DFT results

Ba2 S4 Ta1 in I4/mmm, No. 139
functional: r2SCAN+rVV10
V/N: 25.7 Å3/atom

CoCO3 in R-3c
functional: r2SCAN+U
V/N: 9.4 Å3/atom
expt.: volume 9.37 Å³/atom (diffraction)

In1 Pd1 in P6/mmm, No. 191
functional: DFT-r2SCAN
V/N: 20.3 Å3/atom

PdAu2Al6 in Immm
functional: DFT-r2SCAN
V/N: 17.8 Å3/atom

CoRuP2 in Pmn21
functional: DFT-r2SCAN
V/N: 12.5 Å3/atom

F7 K3 Zn2 in I4/mmm, No. 139
functional: DFT-r2SCAN
V/N: 14.4 Å3/atom
expt.: volume 14.54 Å³/atom (diffraction)

Sr2CaPd3P3 in P-62m
functional: DFT-r2SCAN
V/N: 21.4 Å3/atom

YPd2Be3 in Pmmm
functional: DFT-PBEsol
V/N: 13.5 Å3/atom

Cu1 N1 Sr1 in P42/mmc, No. 131
functional: DFT-r2SCAN
V/N: 17.3 Å3/atom
expt.: Cu1 N1 Sr1 (Pnma): volume 17.92 Å³/atom (diffraction)

Ag1 Ga1 Se4 Sn1 in I-4, No. 82
functional: DFT-r2SCAN
V/N: 27.3 Å3/atom

Cl2 In1 Tl1 in P21/m, No. 11
functional: r2SCAN+rVV10
V/N: 28.9 Å3/atom

H1 I3 O8 in P21/c, No. 14
functional: r2SCAN+D4
V/N: 13.6 Å3/atom
expt.: volume 13.78 Å³/atom (299 K, diffraction)

Pt1 Ra2 in P-3m1, No. 164
functional: DFT-r2SCAN
V/N: 49.5 Å3/atom

YH3 in P63/mmc
functional: DFT-r2SCAN
V/N: 9.6 Å3/atom
expt.: YH3 (P-3c1): volume 9.57 Å³/atom (diffraction)

Au1 Cs2 F1 in Pmmm, No. 47
functional: r2SCAN+rVV10
V/N: 33.1 Å3/atom

B5 C1 K1 in Pm, No. 6
functional: DFT-r2SCAN
V/N: 10.0 Å3/atom

C1 In7 Nb2 in R-3m, No. 166
functional: DFT-r2SCAN
V/N: 22.0 Å3/atom

NaTaO3 in R-3
functional: DFT-r2SCAN
V/N: 12.8 Å3/atom
expt.: NaTaO3 (Pnma): volume 11.74 Å³/atom (diffraction)

Tl2InTaTe4 in I-42m
functional: r2SCAN+rVV10
V/N: 35.1 Å3/atom

NaAlSeS in Ima2
functional: r2SCAN+rVV10
V/N: 21.1 Å3/atom

Cs2Ge2O3 in R-3m
functional: DFT-r2SCAN
V/N: 23.8 Å3/atom

Cs3 Nb1 O4 in I-42m, No. 121
functional: DFT-r2SCAN
V/N: 26.0 Å3/atom

Ta(TeO3)2Cl in P-1
functional: r2SCAN+rVV10
V/N: 16.7 Å3/atom

HgNbO3 in C2/m
functional: DFT-HSE06
V/N: 18.1 Å3/atom

LiGa in Fd-3m
functional: DFT-r2SCAN
V/N: 14.7 Å3/atom
expt.: volume 14.67 Å³/atom (diffraction)

B2 Nd1 Pt3 in P6/mmm, No. 191
functional: DFT-r2SCAN
V/N: 14.4 Å3/atom

I3 Li1 in P-62c, No. 190
functional: r2SCAN+D4
V/N: 38.0 Å3/atom

Al1 Mg1 Y1 in P-62m, No. 189
functional: DFT-PBEsol
V/N: 23.1 Å3/atom

Ag1 S2 Y1 in Fd-3m, No. 227
functional: DFT-r2SCAN
V/N: 21.7 Å3/atom

Ni3 Si8 in Pm-3m, No. 221
functional: DFT-PBEsol
V/N: 13.6 Å3/atom

NaBeH3 in C2/m
functional: DFT-HSE06
V/N: 12.2 Å3/atom

Be1 Si1 Sr1 in P63/mmc, No. 194
functional: DFT-r2SCAN
V/N: 21.6 Å3/atom